DFT results

Crystal & Space group & System & Theory & Remark & Volume per atom [Å^3/atom] & measured \\
\hline
ordered Si₀.₃₇₅Ge₀.₆₂₅ & #215 & -0.5% isotropic strain within the (001) plane & DFT (LDA) & - & 20.7 & - \\
ordered In₀.₅Sc₀.₅N & #115 & +1% isotropic strain within the (001) plane & SevenNet-l3i5+D3(BJ) (machine-learned potential) & - & 15.0 & - \\
CuPt-ordered InAs₀.₅Sb₀.₅ & - & - & DFT-PBEsol & - & 31.4 & - \\
A-Nd₂O₃ & - & - & MACE-MPA-0 (machine-learned potential) & - & 15.6 & Nd2O3 (P321): volume 15.35 Å³/atom (diffraction) \\
CaF2-type CoSi₂ & - & -1.5% isotropic strain within the (001) plane & DFT-PBEsol & - & 12.5 & unstrained CoSi2 (Fm-3m): volume 12.87 Å³/atom (diffraction) \\
MnCo₇Fe₂ & #156 & - & PET-OMat-S (machine-learned potential) & - & 10.7 & - \\
TiOHCl & Pmm2 & -1.6% biaxial strain in the (001) plane & MACE-MPA-0 (machine-learned potential) & - & 12.4 & - \\
Cd2SSe & P-6m2 & -1.2% biaxial strain in the (0001) plane & SevenNet-0 (machine-learned potential) & - & 22.3 & - \\
Ba₃NaN & #194 & -2% isotropic strain within the (10-10) plane & DFT (LDA) & - & 36.5 & - \\
ordered Sc₀.₅Al₀.₅N & #123 & +1.5% isotropic strain within the (100) plane & DFT-r2SCAN & - & 10.3 & - \\
SnInMn₆ & #187 & - & PET-OMat-S (machine-learned potential) & not the ground state & 14.1 & - \\
IrO₂ & #136 & +1% [001] uniaxial strain & DFT-PBEsol & - & 10.5 & unstrained IrO2 (P42/mnm): volume 10.68 Å³/atom (diffraction) \\
TaSbS₅ & #6 & under 12 GPa & DFT (LDA) & - & 18.3 & - \\
Pt2CuAl & P4/mmm & -1.5% uniaxial strain along [110] & MACE-MPA-0 (machine-learned potential) & - & 14.0 & - \\
Ga₂AsN & #160 & - & DFT-PBE & - & 17.4 & - \\
Ge2Sb2SeTe4 & Cm & -1.6% biaxial strain in the (001) plane & MACE-MPA-0 (machine-learned potential) & - & 30.8 & - \\
Pd & - & - & AM05 & - & 14.6 & volume 14.75 Å³/atom (diffraction) \\
Al₂ScYN₄ & #10 & - & DFT (LDA) & - & 10.3 & - \\
gamma-Ge₃N₄ & - & - & PET-OMAD-S (machine-learned potential) & - & 9.9 & - \\
TiSi & Cmmm & +3% biaxial strain in the (100) plane & DFT-r2SCAN & - & 14.8 & - \\
IrPdCoFe & #47 & - & SevenNet-0 (machine-learned potential) & - & 13.1 & - \\
Sb & #221 & under 0.5 GPa & PET-MAD-S 1.6 (machine-learned potential) & - & 29.0 & Sb (Pm-3m) at ambient pressure: volume 31.55 Å³/atom (diffraction) \\
TiHfSi₂O₈ & #71 & - & DFT-PBE & - & 9.9 & - \\
Pt₂VSe₆ & #164 & - & rev-vdW-DF2 & - & 20.8 & - \\